Computed values

According to TASK, hexagonal SnGaNa [#194] has a calculated energy band gap of 0.38 eV. According to PBEsol+SOC, tetragonal SnPt8 [#139] has a calculated energy band gap of 0.00 eV. According to r²SCAN, beta′-ZnAu has a calculated energy band gap of 0.00 eV. In the lab, it shows a band gap of 0 eV (CsCl type, a metal, no gap). At the HSE06 level, MgRuRhSi [F-43m] shows a calculated energy band gap of 0.00 eV. According to RS-DDH, rhombohedral AlInSb2 [#160] has a calculated energy band gap of 0.86 eV. At the r²SCAN level, Sr2Rh [Fm-3m] shows a calculated energy band gap of 0.00 eV. According to HSE06, tetragonal NaInCl4 (sodium tetrachloroindate) [#82] has a calculated energy band gap of 5.15 eV. At the r²SCAN level, BaHfP2O8 [P-3m1] (+0.75% biaxial strain in the (0001) plane) shows a calculated energy band gap of 5.02 eV. According to HISS+SOC, tetragonal Cd2Tl3Cl7 [#139] has a calculated energy band gap of 4.31 eV. At the HSE06 level, BeZn4SeTe4 [Imm2] (+1.5% biaxial strain in the (001) plane, other dimensions held) shows a calculated energy band gap of 2.24 eV. According to DSH, monoclinic InAlSiS [#9] has a calculated energy band gap of 2.02 eV. According to HSE12, monoclinic AgCuLa2Zn2P4 [#8] has a calculated energy band gap of 0.92 eV. At the GGA-PBEsol level, monoclinic In4BAs2PSb2 [#8] (-2.4% biaxial strain in the (001) plane) shows a calculated energy band gap of 0.00 eV. According to HSE12, trigonal Al2Cu2ScCa [#164] has a calculated energy band gap of 0.00 eV. According to TM, W2AlGaS8 [Cm] (+6.75% shear strain between [010] and [100]) (remark: doubtful: the gap is so narrow that the bands may be crossed or inverted) has a calculated energy band gap of 0.04 eV. According to HSE06, cubic K2GeH6 [#225] (on the lattice of K2SiH6) has a calculated energy band gap of 1.93 eV. According to HISS, monoclinic Ta2Cr2C3 [#12] has a calculated energy band gap of 0.00 eV. At the HSE06 level, orthorhombic Cu2BaGeSe4 [#23] (-1.5% biaxial strain in the (001) plane) shows a calculated energy band gap of 1.19 eV. Experiment gives unstrained Cu2BaGeSe4 (P31) a band gap of 1.91 eV (powder, optical). According to GGA-PBEsol, monoclinic Y2Ge2O7 (yttrium pyrogermanate) [#12] has a calculated energy band gap of 4.03 eV. According to GGA-PBEsol, tetragonal In3Li [#139] has a calculated energy band gap of 0.00 eV. At the B1WC level, trigonal PbZr2Ba3O9 [#164] (-2.25% biaxial strain in the (0001) plane) shows a calculated energy band gap of 4.53 eV. At the evGW@r2SCAN level, tetragonal MnRb2F5Br [#107] shows a calculated energy band gap of 6.61 eV. According to HISS, orthorhombic AuPtTi2 [#65] has a calculated energy band gap of 0.00 eV. According to WC, Mg3Y6Al2In [Immm] (+4.5% shear strain between [010] and [001]) has a calculated energy band gap of 0.00 eV. At the HSE06 level, tetragonal LaAgMo2O8 (silver lanthanum molybdate) [#82] (at 5 GPa) shows a calculated energy band gap of 3.76 eV. At the SCAN level, tetragonal AgPtY2 [#123] shows a calculated energy band gap of 0.00 eV. According to HSE06, tetragonal YbRb2Cl4 [#139] has a calculated energy band gap of 2.56 eV. According to optB88-vdW, HfSiCSn [P3m1] has a calculated energy band gap of 0.00 eV. At the r²SCAN level, tetragonal ZnMg2O3 [#129] (+1.5% uniaxial strain along [100]) shows a calculated energy band gap of 2.98 eV. At the HSE06 level, monoclinic GaBiO3 [#8] shows a calculated energy band gap of 3.47 eV. At the HSE06+D3(BJ) level, orthorhombic Hg2TeSe [#31] shows a calculated energy band gap of 0.68 eV. According to HSE12, AlPbO3 [P-31m] has a calculated energy band gap of 1.82 eV.